Compound; Space group; Case; Theory; Remark; Result; experiment
K2 Mn2 P1 Sb1; P4mm; -; DFT-r2SCAN; or more; effective hole mass m_h* along the direction of largest mass 50 mₑ; -
Cl3 Hf1 Ne1; P6_3/mmc; -; DFT-r2SCAN; -; "ρ 3.66 g cm⁻³; E_hull (compound itself excluded from the hull) 36 meV per atom; cohesive energy 3.63 eV/atom; electronic density of states at the Fermi level N(E_F) 0.04 per eV per atom"; -
Ge1 Li4 Si1; Amm2; -; r2SCAN, from the Fermi surface; -; mean plasma energy ħω_p 5.00 eV; -
Pb2InTe3; P-3m1; -; r2SCAN+rVV10; -; mean atomic volume 32 Å3/atom; -
TlAsSe2; R-3m; -; r2SCAN+rVV10; -; net magnetic moment μ 0.0 μB per atom; -
O2 Se1 Tl6; P31m; -; DFT-HSE06; -; calculated direct gap E_g^dir 1.34 eV; -
Br2 F1 Pt1; Immm; -; r2SCAN+rVV10, from the optical spectrum; -; intraband plasma frequency 3.43 eV; -
Cl2 H1 Li1; P-42_1m; -; DFT-r2SCAN; -; formation enthalpy -1.3 eV/atom; -
Ba1 Ta1 Te3; P6_3/mmc; -; r2SCAN+rVV10, for the best-conducting or the mean polarisation; -; lowest plasmon energy for the most conductive or the average polarisation 6.47 eV; -
Ca1 Na2 O4 Zr1; P1; -; an optimally tuned hybrid with spin-orbit coupling; -; calculated band gap 6.1 eV; -
P1 Sb1 Se3; R3m; -; r2SCAN+rVV10; -; calculated Kane energy parameter of the lowest vertical band-to-band transition 2.36 eV; -
Bi2 Mo1 O6; Aea2; -; r2SCAN+rVV10; -; "wavenumber of the softest optical phonon -67 cm-1; maximum phonon frequency ω_max at Γ (with NAC) 962 cm-1"; -
As1 Cs1 Rh1; P4/nmm; -; r2SCAN+rVV10; -; mean atomic volume 33 Å3/atom; -
Cs2MnVBr6; Fm-3m; -; r2SCAN+U+rVV10; -; net magnetic moment μ 0.8 μB per atom; -
K3YF6; Fm-3m; -; DFT-HSE06; -; calculated band gap 8.0 eV; -
B8 Lu1 Mg1 Ni2; Amm2; -; PET-OMat, quasi-harmonic to first order, on a structure that the potential relaxed and DFT didn't; -; "direction-averaged linear CTE at 300 K (MLIP) 9.0 ppm/K; mean α_L (ML potential, 300–1000 K) 11.3 ppm/K; average Grüneisen parameter at 300 K from a machine-learning potential 1.63; thermal pressure coefficient at 300 K from a machine-learning potential 5.01 MPa/K; lattice thermal expansion coefficient (1/a)(da/dT) at 300 K with an ML potential 14.9 ppm/K; MLIP-predicted axial thermal expansion coefficient α_b at 300 K 5.8 ppm/K"; -
Ag1 Ca1 Sb1; P6_3mc; -; r2SCAN, quasi-harmonic to first order; -; "direction-averaged linear expansion coefficient α_L(300 K) computed with the r2SCAN functional 22.8 ppm/K; r2SCAN-calculated mean Grüneisen constant at 300 K 2.19; (∂P/∂T)_V at 300 K (r2SCAN) 3.50 MPa/K"; -
As2 Fe3 Sc3 Si1; P-62m; -; DFT-r2SCAN; -; "maximum atomic magnetic moment μ_max 2.40 μB; magnetisation μ_0M 0.19 T; abs(P(E_F)) 19 %; energy change from FM to the most stable non-FM ordering -7.4 meV per magnetic atom"; -
CuGaSnSe4; I-4; -; DFT-r2SCAN; -; max(⟨m_e*⟩, ⟨m_h*⟩) 0.91 mₑ; -
C4 K2 N4 Pd1; P2_1/c; -; DFT-HSE06; -; formation enthalpy -0.1 eV/atom; -
ZnBeTe2; I-42d; -; DFT-HSE06; -; calculated band gap 2.8 eV; -
AlVO4; Cmm2; no spin; r2SCAN+rVV10; -; calculated direct gap E_g^dir 1.93 eV; -
Br1 H2 N1 Sn1; Immm; -; optB86b-vdW; -; ρ 3.74 g cm⁻³; -
Au1 Na1 Te2; P4/mbm; -; DFT-r2SCAN; -; electronic part of the relative permittivity (ε_el) 12.09; -
CaAlTaO5; C2/c; -; DFT-HSE06; -; net magnetic moment μ 0.0 μB per atom; -
Ga1 Sb1 Te1 Zn1; R3m; -; DFT-r2SCAN; -; electronic part of the relative permittivity (ε_el) 11.10; -
Pd1 Se2; Pa-3; -; r2SCAN+rVV10; -; "mean absorption cross section per unit volume of a small sphere in water at wavelengths from 700 to 1350 nm 9.0 μm² per μm³; mean absorption cross section per unit volume of a small sphere in water at wavelengths from 400 to 700 nm 20.1 μm² per μm³"; -
Cs1 O4 P1 Pb1; Pnma; -; DFT-r2SCAN; -; net magnetic moment μ 0.0 μB per atom; -
PbSc2S4; Pnma; temperature: 300; Boltzmann equation in PET-OMAD, on a structure that the potential relaxed and DFT didn't; -; "off-diagonal fraction κ_OD/κ_L at 300 K (phonon Boltzmann transport, MLFF) 33 %; relative contribution of four-phonon processes to the scattering of heat-carrying modes at 300 K, from the Boltzmann transport equation with a machine-learned potential 17 %; Λ_50 at 300 K (phonon BTE, MLIP) 2.3 nm"; -
KLaSiS4; P21; -; r2SCAN+rVV10; -; m_e* 1.57 mₑ; -
Sn1 Zr3; Cmcm; -; DFT-r2SCAN; -; net magnetic moment μ 0.0 μB per atom; -
rhombohedral LaOF; R-3m; -; DFT-PBEsol; -; mean atomic volume 16 Å3/atom; volume = 15.96 Å³/atom (diffraction)